Simulation summary

We ran DFT (r2SCAN) on Ga5C4 (P2/m) and found that its V/N is 15.4 Å³ per atom.
When InVO4 (Cmmm) is calculated with DFT (r2SCAN), the high-frequency dielectric constant ε∞ (r2SCAN) is 7.57.
When VCoSb (F-43m) is calculated with r²SCAN+rVV10, the ρ_calc is 7.93 g/cc, the energy above the convex hull of competing phases is 53 meV/atom, the cohesive energy per atom is 4.43 eV/atom and the DOS at EF is 0.97 per eV per atom.
When copper(II) sulfide (R-3m) is calculated with r²SCAN+rVV10, the magnetic moment is 0.00 μB/atom.
When Ge2TaO6 (R-3) is calculated with DFT (r2SCAN), the V/N is 12.2 Å³ per atom.
We ran DFT (r2SCAN) on tetragonal diiron boride and found that its maximum on-site magnetic moment is 2.45 μB, its magnetisation μ0M is 1.97 T, its magnitude of the spin polarisation of the Fermi-level density of states is 58 % and its energy change from FM to the most stable non-FM ordering is 164 meV per magnetic atom. In experiments on Fe2B (I4/mcm), the ordered moment is 1.9 μB (tetragonal CuAl2-type, for Fe) and the saturation magnetisation is 1.51 T (293 K).
We ran r²SCAN+U on NiCoIr2O6 (Pmn21) and found that its E_f is -1.07 eV/atom.
When TiVN2 (I4_1/amd) (j: 0.3, double counting: fixed, bands: pbesol, kelvin: 600) is calculated with PBEsol+DMFT at 600 K with J = 0.3 eV and a fixed double counting, paramagnetic, the paramagnetic DMFT band gap is 0.0 eV, the mass enhancement m*/m from DFT+DMFT is 1.40, the coefficient of the T-linear electronic heat capacity per formula unit in DMFT is 9.2 mJ/(mol K²), the maximum persistent local magnetic moment along one axis in the paramagnetic state (DMFT) is 0.37 μB and the maximum root-mean-square z component of the instantaneous local moment in DMFT is 1.66 μB.
When Sc3Ni5Cu7Cd3 (P3m1) is calculated with r²SCAN+rVV10, the ρ_calc is 8.19 g/cc, the energy above the convex hull of competing phases is 7 meV/atom, the cohesive energy per atom is 4.17 eV/atom and the DOS at EF is 0.63 per eV per atom.
When carbon monoxide(110) (Pnma) is calculated with r²SCAN+rVV10, the γ_surf is 0.06 J m⁻².
We ran r²SCAN+DMFT at 600 K with a fixed double counting on Co2RhGa2 (I4/mmm) (double counting: fixed, bands: r2scan, kelvin: 600) and found that its relative DMFT spectral weight of the magnetic ions at the poorer gap edge (taken as 0 for no gap or a gap set by a wide band) is 0.00 %.
We ran a photovoltaic cell's simulation (drift-diffusion, with HSE06's gap and AMSET on r²SCAN's bands) on cadmium germanium phosphide chalcopyrite (light: lamp, lifetime: 1, gap: HSE06, bands: semilocal) and found that its PCE under the lamp is 28.2 %, its open-circuit photovoltage under lamp light is 0.79 V, its short-circuit current density Jsc normalized to lamp irradiance is 462 mA/W and its fill factor (FF) under the lamp is 78 %.
When B2 VMn is calculated with DFT (r2SCAN), the elastic shear modulus is 83 GPa and the Young's modulus E is 190 GPa.
We ran PBEsol+DMFT at 600 K with a fixed double counting on Mn5Si3-type Cr5Si3 (double counting: fixed, bands: pbesol, kelvin: 600) and found that its relative DMFT spectral weight of the magnetic ions at the poorer gap edge (taken as 0 for no gap or a gap set by a wide band) is 0.00 %.
When TiMoPt2 (Cmcm) is calculated with DFT (r2SCAN), the magnetic moment is 0.00 μB/atom.
We ran r²SCAN+U on MnFe6In3GaGeO18 (Pnn2) (remark: the magnetic order is undecided) and found that its magnetic moment is 0.17 μB/atom.